compound; space group; functional; cell volume per atom [Å3/atom]; measured
Ga₅ZnSc₂; Pbam, #55; DFT-r2SCAN; 16.6; -
Sn₆CuNd₂; Cmmm, #65; DFT-r2SCAN; 25.9; -
KHC5O4S2; P21/c; DFT-r2SCAN; 15.4; -
CrBa₂₄Si₇O₄₀; I4̄m2, #119; r2SCAN0; 16.6; -
CuYAs₂; P4/nmm, #129; DFT-r2SCAN; 18.7; volume 18.67 Å³/atom (293 K, diffraction)
VTa₇Y₈Sr₁₆O₄₈; I4/m, #87; DFT-r2SCAN; 14.0; -
Mg2HgCdS4; I-42m; DFT-HSE06; 24.1; -
ZrAl₆Lu₁₇O₃₆; P1, #1; DFT-r2SCAN; 12.3; -
Cu₂Ni₅V; I4/mmm, #139; DFT-r2SCAN; 10.9; -
Zr₃Sc₂N₄; Immm, #71; DFT-r2SCAN; 13.1; -
PbC₂O₄; C2/c, #15; r2SCAN+rVV10; 12.9; -
SnRh₄Sr₂Sb₃; P4̄m2, #115; DFT-r2SCAN; 22.0; -
TiSc₃N₄; Cmmm, #65; DFT-r2SCAN; 10.8; -
Cu₂₈YLa₃O₄₈; Fm3̄, #202; r2SCAN+U; 9.7; -
Ti₄Zr₄Pb₇CaO₂₄; Fmm2, #42; r2SCANh; 13.4; -
VLi₃O₄; Pmn2₁, #31; DFT-r2SCAN; 10.5; volume 10.65 Å³/atom (diffraction)